DFT results

[DFT (PBEsol)] ZrGeO4 (I-4m2): bulk modulus K = 184 GPa; vs experiment: ZrGeO4 (I41/a): bulk modulus = 238 GPa
[DFT (PBE)] cubic Li3Pb (Fm-3m): bulk modulus K = 25 GPa
[PET-OMat-S (machine-learned potential)] rhombohedral InGa3AlP5 (R3m): bulk modulus K = 73 GPa
[r2SCAN meta-GGA] hexagonal ZnO (P6_3mc): bulk modulus K = 150 GPa; vs experiment: ZnO (wurtzite, P63mc): bulk modulus = 143.58 GPa (single crystal, 293 K, adiabatic, Hill average, ultrasonic pulse)
[DFT (PBE)] cubic BaSnO3 (Pm-3m): bulk modulus K = 133 GPa; vs experiment: bulk modulus = 145.87 GPa (ceramic, 298 K, 95% dense, derived from measured E and G)
[PET-MAD-S 1.6+D3(BJ) (machine-learned potential)] wurtzite ZnTe (P6_3mc): bulk modulus K = 50 GPa; vs experiment: ZnTe (zincblende, F-43m): bulk modulus = 52 GPa (powder, high-pressure XRD)
[MACE-MPA-0 (machine-learned potential)] orthorhombic Hf2NTe (Pmm2) (remark: doubtful: it relaxed to a cell whose proportions differ from the given one's by over 8%): bulk modulus K = 132 GPa
[DFT (PBEsol)] trigonal PbAs2O6 (P-31m): bulk modulus K = 124 GPa
[DFT (PBEsol)] CuSe (Fm-3m): bulk modulus K = 106 GPa
[DFT (PBE)] cubic AlN (Fm-3m): bulk modulus K = 252 GPa; vs experiment: bulk modulus = 295 GPa (powder, diamond anvil cell equation of state)
[PET-OMat-S (machine-learned potential)] monoclinic Sn5C3 (Cm): bulk modulus K = 68 GPa
[PET-OMAD-S (machine-learned potential)] orthorhombic InGaAsBi (Pmm2): bulk modulus K = 45 GPa
[EAM (force field)] D022 TiAl3 (remark: doubtful: it relaxed to a cell whose proportions differ from the given one's by over 8%): bulk modulus K = 114 GPa; vs experiment: bulk modulus = 105.6 GPa (tI8, polycrystal, average of single-crystal constants)
[MEAM (force field)] orthorhombic Fe3Co5 (Pmm2): bulk modulus K = 217 GPa
[MACE-MPA-0 (machine-learned potential)] trigonal HfSiC2 (P3m1): bulk modulus K = 164 GPa
[MACE-MPA-0 (machine-learned potential)] rhombohedral Bi2RuTiO6 (R-3): bulk modulus K = 114 GPa
[PET-OMat-S (machine-learned potential)] cubic Nb4CN3 (Pm-3m), lattice parameters set to Hf4CN3 values: bulk modulus K = 221 GPa
[DFT (PBEsol)] PbSnO3 (Pm-3m), on the lattice of BaSnO3: bulk modulus K = 118 GPa
[DFT (PBE)] MnFeCo6 (Fm-3m): bulk modulus K = 142 GPa
[EAM (force field)] tetragonal Pd3Ta (I4/mmm), lattice parameters set to Pd3Cu values: bulk modulus K = 362 GPa
[PET-OMat-S+D3(BJ) (machine-learned potential)] Sc4InGaN6 (C2/m): bulk modulus K = 201 GPa
[PET-OMAD-S (machine-learned potential)] trigonal Ga6P3As2Sb (P3m1): bulk modulus K = 66 GPa
[rigid-ion Morse (force field)] orthorhombic SnTiSi2O8 (Pmmm): bulk modulus K = 262 GPa
[MACE-MPA-0+D3(BJ) (machine-learned potential)] tetragonal Ba3Hf2SnO9 (P4/mmm): bulk modulus K = 155 GPa
[SevenNet-0 (machine-learned potential)] trigonal TaSiC2 (P3m1), P3m1 ordering, 38% unlike pairs: bulk modulus K = 204 GPa
[r2SCAN meta-GGA] In5BN6 (P31m): bulk modulus K = 162 GPa
[SevenNet-0 (machine-learned potential)] CuZn2O3 (P3m1): bulk modulus K = 127 GPa
[PET-MAD-S 1.6 (machine-learned potential)] orthorhombic NaY2CuS4 (Cmcm): bulk modulus K = 55 GPa
[PET-OMat-S (machine-learned potential)] tetragonal CoAgAl2 (P4/mmm): bulk modulus K = 115 GPa
[MACE-MPA-0 (machine-learned potential)] trigonal MnFe2CuGe2 (P3m1): bulk modulus K = 115 GPa
[MACE-MPA-0 (machine-learned potential)] NiSnSe (P213): bulk modulus K = 89 GPa
[DFT (PBEsol)] cubic PbMoO3 (Pm-3m), lattice parameters set to PbBiO3 values: bulk modulus K = 51 GPa